Simulation summary

PBE+D3(BJ) predicts that CuBiPCl in #156 (remark: without LO-TO splitting) has an ω<sub>max</sub>(Γ) of 287 cm-1.
PBE+D3(BJ) gives the calcium mercury antimonide CaHg<sub>2</sub>Sb<sub>2</sub> in #139 a near-Fermi-level density of states (DOS, window half-width ≈ 0.2 eV) of 0.441 states/eV per atom.
rev-vdW-DF2 gives ZrSSe in #156 a theoretical minimum direct energy gap of 1.182 eV.
PBEsol predicts that the ytterbium titanium tungsten oxide YbTiWO<sub>6</sub> in #99 (remark: doubtful) has a unit-cell parameter c of 7.754 Å.
RPBE+D3 predicts that AlCu intermetallic in #166 (+1.5% uniaxial strain along [0001]) has a near-Fermi-level density of states (DOS, window half-width ≈ 0.2 eV) of 0.325 states/eV per atom and a Fermi-surface average of v<sub>F</sub> of 9.254 10⁵ m/s.
r2SCAN gives the cobalt zinc tantalum oxide CoZn<sub>2</sub>Ta<sub>2</sub>O<sub>8</sub> in #15 a largest local spin magnetic moment μ<sub>spin</sub> of 2.710 Bohr magnetons.
SevenNet-0 (machine-learned potential) gives the barium titanium tin oxide Ba<sub>3</sub>Ti<sub>2</sub>SnO<sub>9</sub> in #65 (remark: without LO-TO splitting) an ω<sub>max</sub>(Γ) of 678 cm-1.
PBEsol predicts that ordered Sn<sub>0.5</sub>Ge<sub>0.5</sub>S<sub>2</sub> in #82 (+2.4% uniaxial strain along [100], other dimensions held) (remark: doubtful) has a directionally averaged hole effective mass (harmonic mean) of 0.581 m_e.
PBEsol gives AlBSb2 in P-4m2 a mean atomic volume of 23.3 Å^3/atom.
PBE predicts that the nickel silicide NiSi<sub>2</sub> in #225 has a mean atomic volume of 13.5 Å^3/atom. Measurements on it find a volume of 13.17 Å³/atom (diffraction).
RPBE gives BaSiO<sub>3</sub> in #38 (+1% biaxial strain in the (001) plane) a theoretical band gap of 2.50 eV.
PBEsol gives C<sub>3</sub>Si<sub>2</sub> in #160 (-2% biaxial strain in the (11-20) plane) a length of lattice vector a of 2.952 Å, a unit-cell parameter c of 36.77 Å, a ρ<sub>calc</sub> of 3.265 g cm⁻³, a mean distance to the closest neighbouring atom of 1.706 Å, a smallest first-neighbour distance of carbon of 1.515 Å and a longest C–X distance (X = first-shell neighbor) of 1.852 Å.
LDA gives Hf<sub>2</sub>ZrSSe<sub>5</sub> in #156 (-0.8% biaxial strain in the (0001) plane) a theoretical band gap of 0.00 eV.
LDA predicts that AgCu2Sb in P3m1 (-1.5% uniaxial strain along [11-20]) has a near-Fermi-level density of states (DOS, window half-width ≈ 0.4 eV) of 0.364 states/eV per atom.
PET-OMAD-S (machine-learned potential) gives Ga2Al4NP5 in P3m1 a mean atomic volume of 18.8 Å^3/atom.
PBE predicts that Si6CGe5 in P3m1 (+1.6% biaxial strain in the (0001) plane) has a length of lattice vector a of 3.907 Å, a unit-cell parameter c of 18.77 Å, a ρ<sub>calc</sub> of 3.639 g cm⁻³, a mean distance to the closest neighbouring atom of 2.316 Å, a smallest first-neighbour distance of silicon of 1.905 Å and a longest Si–X distance (X = first-shell neighbor) of 2.428 Å.
PBE predicts that Ti<sub>4</sub>CN in #119 has a near-Fermi-level density of states (DOS, window half-width ≈ 0.2 eV) of 0.545 states/eV per atom.
PBE predicts that the yttrium scandium oxide YScO<sub>3</sub> in #62 (+3% biaxial strain in the (001) plane) has a m<sub>e</sub>* of 1.31 m_e.
GW (G0W0@PBE) gives the scandium indium aluminum oxide Sc<sub>2</sub>InAlO<sub>6</sub> in #187 (at 16 GPa) a theoretical band gap of 4.65 eV.
PBE gives the copper cobalt tin telluride Cu<sub>2</sub>CoSnTe<sub>4</sub> in #5 a magnetization M of 0.00 μ_B/atom.
PBEsol predicts that PdNiSi4 in R-3m has a mean atomic volume of 14.5 Å^3/atom.
optB86b-vdW gives zinc-blende CuBr (+1% uniaxial strain along [111]) a mean atomic volume of 22.8 Å^3/atom. Measurements on unstrained CuBr (F-43m) find a volume of 23.03 Å³/atom (diffraction).
rev-vdW-DF2 predicts that the iron niobium selenide FeNbSe<sub>4</sub> in #187 (+2.4% biaxial strain in the (0001) plane) has a mean atomic volume of 21.0 Å^3/atom.
HSE06 predicts that Ag2PbGeSe4 in I-4 has a theoretical minimum direct energy gap of 1.546 eV.